{"compound": "OsGa3", "space_group": "P4_2/mnm", "system": "-2.4% (001) biaxial strain", "method": "HSE06", "theoretical band-gap energy [eV]": 1.16}
{"compound": "CsYHgF6", "space_group": "P312", "method": "LDA", "theoretical band-gap energy [eV]": 3.44}
{"compound": "HfZr3CN3", "space_group": "Pm-3m", "method": "HSE03", "theoretical band-gap energy [eV]": 0.00}
{"compound": "Ga4SnSb2Te", "space_group": "I-42m", "method": "HSE06", "theoretical band-gap energy [eV]": 0.69}
{"compound": "chalcopyrite CuAlS2", "space_group": "I-42d", "system": "+3% biaxial strain in the (110) plane", "method": "HSE06", "theoretical band-gap energy [eV]": 2.93, "experimental value": "unstrained CuAlS2 (chalcopyrite, I-42d): band gap = 3.6 eV"}
{"compound": "BeZn5Se6", "space_group": "P3m1", "method": "DD-RSH-CAM", "theoretical band-gap energy [eV]": 3.28}
{"compound": "PtTe2", "space_group": "P-3m1", "system": "+0.5% uniaxial strain along [11-20]", "method": "optB86b-vdW", "theoretical band-gap energy [eV]": 0.00, "experimental value": "PtTe2 (layered 1T, P-3m1): band gap = 0.5 eV (monolayer, scanning tunneling spectroscopy)"}
{"compound": "SrSc2TiO6", "space_group": "P-3m1", "system": "using the SrSc2HfO6 cell parameters", "method": "ωB97X", "theoretical band-gap energy [eV]": 7.96}
{"compound": "HGaO2", "space_group": "R-3m", "system": "using the HAlO2 cell parameters", "method": "HSE06", "theoretical band-gap energy [eV]": 6.41, "experimental value": "HGaO2 (Pnma): band gap = 4.9 eV (nanostructure, UV-vis absorption)"}
{"compound": "Li6TePo2", "space_group": "Immm", "method": "WC", "theoretical band-gap energy [eV]": 2.09}
{"compound": "TiMnCoSn", "space_group": "F-43m", "system": "-1.5% (001) biaxial strain", "method": "r²SCAN-L", "theoretical band-gap energy [eV]": 0.00}
{"compound": "B4PAsSb2", "space_group": "Pmm2", "method": "HSE06", "theoretical band-gap energy [eV]": 0.91}